Computed values

Q: What does MGGAC give for NiWF$_{6}$ in R$\bar{3}$, no. 148?
A: The magnetic moment is 0.00 μB per atom.

Task: estimate the LDA (VWN) result for ZrSiC2 in P3m1 (at 7.5 GPa).
Answer: calculated band gap 0.74 eV

Q: What does HSE06 give for Rb$_{2}$InLaI$_{6}$ in R3, no. 146 (at a pressure of 1 GPa)?
A: The volume is 47.6 Å³ per atom.

Q: What does r²SCAN give for Au$_{3}$CuCl$_{4}$ in I$\bar{4}$2m, no. 121?
A: The formation energy is -0.08 eV per atom.

Task: estimate the HSE06 result for Pb6Se3TeS2 in C2/m (remark: without LO-TO splitting).
Answer: highest zone-center phonon 186 cm⁻¹

Task: estimate the PET-MAD-S 1.6 (machine-learned potential) result for Sn$_{2}$Si$_{2}$Ge$_{3}$C in Cmm2, no. 35.
Answer: volume 21.2 Å³ per atom

Task: estimate the PET-OMat-S (machine-learned potential) result for La$_{2}$Au in P$\bar{3}$m1, no. 164 (remark: without LO-TO splitting).
Answer: highest zone-center phonon 107 cm⁻¹

Q: What does HSE06 give for ZrTiCo$_{2}$Cu$_{2}$In$_{2}$ in P$\bar{4}$m2, no. 115?
A: The volume is 15.0 Å³ per atom.

Q: What does r²SCAN give for ZnBiInS4 in Imma?
A: The calculated band gap is 0.82 eV.

Q: What does PET-OMat-S+D3(BJ) (machine-learned potential) give for In2SSeTe in Cm, No. 8?
A: The bulk modulus is 25 GPa.

Task: estimate the GGA-PBEsol result for CSi3 in P-3m1.
Answer: density of states within about 0.2 eV of the Fermi level 0.211 states/eV per atom, shear modulus (Hill average) 63.64 GPa, Young's modulus (Hill average) 160.1 GPa, elastic constant C11 157.4 GPa, elastic constant C12 47.09 GPa and elastic constant C13 86.97 GPa

In experiments on unstrained Al2O3 (R-3c), the volume is 8.47 Å³/atom (diffraction).
Q: What does GGA-PBEsol give for Al2O3 in R3m (+3% biaxial strain in the (0001) plane)?
A: The volume is 9.6 Å³ per atom.

Q: What does r²SCAN give for Cd$_{2}$Zn$_{3}$S$_{2}$Se$_{3}$ in Imm2, no. 44 (ε = -2.25% along [010], all other strain components zero)?
A: The lowest optical phonon at the zone centre (negative if imaginary) is 30.42 cm⁻¹, the mean electronic relative permittivity is 6.118 and the long-wavelength refractive index (mean over directions) is 2.473.

Q: What does GGA-PBEsol give for Co2AlSi2 in P-3m1?
A: The formation energy is -0.62 eV per atom.

Task: estimate the HSE12s result for GaB3As2PSb in Cm.
Answer: calculated band gap 0.40 eV

Q: What does RPA@PBEsol give for Pt$_{2}$CoAl$_{3}$ in P4/mmm, no. 123 (remark: doubtful: it includes the strain energy of another functional's geometry)?
A: The formation energy is -0.80 eV per atom.

Q: What does PET-OMat-S (machine-learned potential) give for Ta2Zr2VN5 in P-6m2?
A: The shear modulus (Hill average) is 175.2 GPa, the Young's modulus (Hill average) is 434.5 GPa, the elastic constant C11 is 506.7 GPa, the elastic constant C12 is 135.9 GPa, the elastic constant C13 is 141.4 GPa and the elastic constant C33 is 675.4 GPa.

Q: What does r²SCAN give for CoIn$_{2}$ in I4/mcm, no. 140 (remark: doubtful)?
A: The density of states within about 0.2 eV of the Fermi level is 0.649 states/eV per atom, the shear modulus (Hill average) is 53.31 GPa, the Young's modulus (Hill average) is 136.1 GPa, the elastic constant C11 is 159.5 GPa, the elastic constant C12 is 65.32 GPa and the elastic constant C13 is 60.04 GPa.

Q: What does GGA-PBEsol give for Ba2LaFeO6 in Fm-3m (remark: not the ground state)?
A: The volume is 14.4 Å³ per atom.

Task: estimate the rVV10 result for Pd$_{2}$PtSn in P4/mmm, no. 123 (remark: without LO-TO splitting).
Answer: highest zone-center phonon 185 cm⁻¹

Task: estimate the MACE-MPA-0+D3(BJ) (machine-learned potential) result for SrNbSbO$_{6}$ in Cm, no. 8.
Answer: shear modulus (Hill average) 44.02 GPa, Young's modulus (Hill average) 113.0 GPa, Poisson's ratio (Hill average) 0.284, longitudinal speed of sound in a polycrystal 5.469 km/s, transverse speed of sound in a polycrystal 3.006 km/s and elastic Debye temperature 403.7 K

Task: estimate the rigid-ion Morse (force field) result for SrZrGe2O7 in C2 (remark: without LO-TO splitting).
Answer: highest zone-center phonon 941 cm⁻¹

Task: estimate the r²SCAN result for chalcopyrite cadmium tin arsenide in I$\bar{4}$2d, no. 122.
Answer: volume 28.4 Å³ per atom

Measurements on unstrained GaSe (R3m) find a band gap of 2.0 eV.
Task: estimate the LDA result for γ-GaSe in R3m (+3% shear strain between [11-20] and [1-100]).
Answer: calculated smallest direct gap 0.721 eV